Simulation summary

dicalcium cuprate (space group Immm, No. 71) by HSE -> computed energy gap 3.30 eV [experimental value: band gap 1.7 eV (electron spectroscopy)]
Al2Ag2Sr (space group P4/nmm, No. 129) by r²SCAN -> Re εr at 633 nm wavelength -15, dielectric loss factor ε″ at 633 nm wavelength 13
Mn4LaSr3O12 (space group Pmm2, No. 25) by r²SCAN+U -> N(EF) 0.099 per eV per atom
NiZrSc (space group Pnma, No. 62) by r²SCAN -> N(EF) 0.71 per eV per atom
Dy3InS6 (space group Pnnm) by r²SCAN -> B/G 2.07, speed of longitudinal sound waves 4.82 km/s, shear wave velocity 2.61 km/s, average elastic wave velocity vm 2.92 km/s, Debye characteristic temperature 313 K, lower limit of lattice thermal conductivity 0.73 W/m-K
In2Ba5As6 (space group Pbam, No. 55) by r²SCAN+SOC -> spin-splitting energy ΔE (VB) 0.00 meV, spin-splitting parameter α of the valence band 0.00 eV Å, spin splitting of the conduction band 0.00 meV, k-linear conduction-band spin-splitting coefficient 0.00 eV Å
Li2SnS3 (space group C2/c) by r²SCAN -> hole effective mass along the a axis 0.75 mₑ, hole effective mass along the b axis 0.81 mₑ, hole effective mass perpendicular to the ab plane 1.8 mₑ
Gd10Si8O3 (space group P6/mmm, No. 191) by r²SCAN -> compression modulus 98 GPa
GaPtPdNi (space group Pmmm, No. 47) by r²SCAN -> d ln M/d ln V 0.92, bulk modulus 200 GPa
Nd(NO3)(SO4)·3H2O (space group P21/m, No. 11) by r²SCAN+rVV10 -> hole effective mass along the b axis 3.7 mₑ, hole effective mass mh* at 17° to the [10−1] axis 16 mₑ, hole effective mass mh* at 4° to the [101] axis 46 mₑ
Sr2Bi2O7 (space group Imma) by r²SCAN shifted to the HSE06 gap -> refractive index in the long-wavelength limit 2.14, high-frequency relative permittivity 4.58, refractive index n (λ = 589 nm) 2.34, double refraction at long wavelengths 0.018, optical anisotropy Δn (589 nm) 0.022, direct optical absorption onset E_onset at 1 μm⁻¹ 2.00 eV
Lu2CuS2O14Te2 (space group P-1, No. 2) by r²SCAN+U -> magnitude of the spin contribution to the copper magnetic moment in the presence of SOC 0.73 μB
CrScPoO6 (space group P-31c, No. 163) by r²SCAN -> computed smallest direct band-gap energy Eg,dir 0.52 eV, computed SOC-corrected band gap 0.54 eV
hexagonal gadolinia (space group P-3m1, No. 164) by r²SCAN -> Gd-site Vzz 14.9 ×10²¹ V/m², EFG asymmetry (Gd) 0.00, magnitude of e²qQ/h at the Gd site 456 MHz, highest NQR transition frequency for Gd 228 MHz
Zn5Au2Ru (space group I4/mmm, No. 139) by r²SCAN -> CIELAB lightness L* 75, CIE a* 2, color parameter b* -2, C* 2
InSr3As3 (space group Cmce, No. 64) by r²SCAN+rVV10 -> average net Bader charge per Sr atom 1.44 e, average net Bader charge per In atom 0.54 e, average net Bader charge per As atom -1.62 e
ordered Mg0.75Zn0.25Cu2 (space group R3m, No. 160) by r²SCAN -> unscreened Drude plasma energy 6.74 eV, lowest principal unscreened plasma frequency 6.63 eV, lowest plasmon energy 11.16 eV, localised surface plasmon Q factor (−ε1/ε2) for 633 nm light 1.3, total solar absorptance of an opaque surface 18 %, visible transmittance T_vis at a film thickness of 10 nm 36 %
Ru3Pr2Ge5 (space group Ibam, No. 72) by r²SCAN -> N(EF) 0.16 per eV per atom
Ga2Pd5Zr (space group I4/mmm, No. 139) by r²SCAN -> computed energy gap 0.00 eV
LiTlSnBr6 (space group P-31c) by r²SCAN+SOC -> spin-splitting energy ΔE (VB) 0.00 meV, spin-splitting parameter α of the valence band 0.00 eV Å, spin splitting of the conduction band 0.00 meV, k-linear conduction-band spin-splitting coefficient 0.00 eV Å
Tl4CsCl5 (space group Immm, No. 71) by r²SCAN+rVV10 -> energy above the convex hull 46 meV per atom, cohesive energy per atom 3.07 eV atom⁻¹, density 5.53 g/cm^3, formation energy E_f calculated with spin–orbit coupling (SOC) -1.323 eV atom⁻¹
Fe2BaGeN2 (space group P21/m, No. 11) by r²SCAN -> cell volume per atom 18.5 Å³ per atom
La3SbO7 (space group Cmcm) by r²SCAN shifted to the HSE06 gap -> na(589 nm) 2.02, refractive index along the b axis at 589 nm 2.00, refractive index along the c axis at 589 nm 2.02
Cs2PaSeI5 (space group I4mm) by r²SCAN+rVV10 -> computed energy gap 1.62 eV
Yb2IrGe2 (space group C2/m) by r²SCAN -> plasma energy 2.63 eV, root-mean-square Fermi velocity 1.71 ×10⁵ m/s, ρ0λ product 20.6 ×10⁻¹⁶ Ω m², lowest Drude plasma frequency 1.36 eV, maximum plasma frequency 3.79 eV, ρλ along the most favorable axis 11.6 ×10⁻¹⁶ Ω m²
ZnRu2Y4 (space group R-3m, No. 166) by r²SCAN -> elastic tensor component C11 115 GPa, elastic tensor component C12 67.3 GPa, elastic tensor component C13 68.1 GPa, elastic tensor component C33 112 GPa, elastic tensor component C44 39.3 GPa, elastic tensor component C14 11.2 GPa
GaCuNb2 (space group P4/mmm, No. 123) by r²SCAN -> number of electrons in occupied 4d states per Nb atom 4.4, occupied Nb 4d band center relative to the Fermi level -2.21 eV, number of electrons in occupied 3d states per Cu atom 9.6, occupied Cu 3d band center relative to the Fermi level -3.32 eV, number of electrons in occupied 4s states per Ga atom 1.1, occupied Ga 4s band center relative to the Fermi level -7.32 eV
CoCr2GeO6 (space group R3) by r²SCAN+U -> electron effective mass m* 2.20 mₑ
Ca2ScPt3Si4 (space group P-4m2) by r²SCAN -> volume-normalized absorption cross section of a small nanosphere in water (400–700 nm) 21 μm²/μm³, volume-normalized absorption cross section of a small nanosphere in water (700–1350 nm) 7.7 μm²/μm³
PtCsO2 (space group Cmcm, No. 63) by r²SCAN+rVV10 -> formation energy -1.06 eV atom⁻¹
Pd6AgSn (space group P4/mmm) by r²SCAN -> cell volume per atom 15.7 Å³ per atom
FrFePO4·6H2O (space group Imm2, No. 44) by r²SCAN+U -> electron effective mass along the a axis 0.47 mₑ, electron effective mass along c 0.47 mₑ, electron mass parallel to the b-axis 0.48 mₑ